Fe2O(PO4) (C2/c): theory against experiment

Volume: calculated: PBE0 11.18 Å³/atom; HSE06 11.18 Å³/atom; PBE+U 11.63 Å³/atom; r²SCAN+U 11.24 Å³/atom | measured: 11.10 Å³/atom (diffraction)